Simulation summary

With DFT-LDA, we obtain for cubic RuSi (No. 216) a volume per atom of 17.8 Å3/atom.

With GGA-PBEsol, we obtain for monoclinic HfGeSi₄N₈ (No. 6) a volume per atom of 11.7 Å3/atom.

Calculations on tetragonal Ag₂IBr (No. 129) with PET-OMAD-S (machine-learned potential) yield a volume per atom of 25.0 Å3/atom.

Calculations on trigonal InGa₃S₄ (No. 156) with SCAN yield a calculated electronic band gap of 1.70 eV.

Calculations on rhombohedral AgCrS₂ (No. 160) (↑↓↑↓ spin stacking of (101̄0) planes) with GGA-PBEsol yield a largest local spin magnetic moment μ_spin of 2.637 Bohr magnetons and an E − E(FM start) of -16.55 meV per Cr atom. Experiment gives AgCrS2 (R3m) an ordered moment of 2.66 μB (for Cr, at 1.5 K, by neutron diffraction, on a powder).

Calculations on InGa2AlAs4 (P-4m2) (-2.4% uniaxial strain along [100]) with PET-OMAD-S+D3(BJ) (machine-learned potential) yield an energy relative to the unstrained structure of 3.811 meV atom⁻¹ and a uniaxial normal stress (compression negative) of -2.227 GPa.

With GFN1-xTB (tight binding), we obtain for Ti5SnN6 (C2/m) a volume per atom of 9.0 Å3/atom.

Calculations on tetragonal RuNi₂Si₆ (No. 139) with GGA-PBEsol yield a near-Fermi-level density of states (DOS, window half-width ≈ 0.2 eV) of 0.279 states/eV per atom.

With PBE+D3(BJ), we obtain for trigonal InGa₃Se₄ (No. 156) (remark: without LO-TO splitting) a highest phonon wavenumber at q = 0 (without LO–TO splitting) of 297 cm⁻¹.

With DFT-LDA, we obtain for InAlO3 (R3m) (-2.25% biaxial strain in the (10-10) plane) a calculated electronic band gap of 2.03 eV.

Calculations on Al2NP (Pmc21) with GGA-PBE yield a hole effective mass (harmonic mean over directions) of 0.458 m_e, a G_Hill of 65.99 GPa, a VRH-averaged elastic modulus E of 167.7 GPa, an isotropic Poisson ratio (VRH) of 0.271 and an estimated Vickers hardness (empirical correlation) of 9.965 GPa.

With PBE+D3(BJ)-ATM, we obtain for rhombohedral SnZrO₃ (No. 160) (+1% (0001) biaxial strain) a volume per atom of 14.9 Å3/atom.

Calculations on orthorhombic HfMoCo₂Si₂ (No. 31) with GGA-PBE yield an enthalpy of formation of -0.69 eV per atom.

With GGA-PBE, we obtain for tetragonal Na₂MnZnSb₂ (No. 115) a magnetization M of 0.00 μ_B/atom.

With DFT-LDA, we obtain for monoclinic Cu₂In₃ (No. 12) (at a pressure of 2.5 GPa) a near-Fermi-level density of states (DOS, window half-width ≈ 0.2 eV) of 0.348 states/eV per atom.

Calculations on Co (I4/mmm) with DFT-LDA yield a magnetization M of 1.70 μ_B/atom. In experiments on Co (hcp, P63/mmc), the saturation moment per atom is 1.7 μB.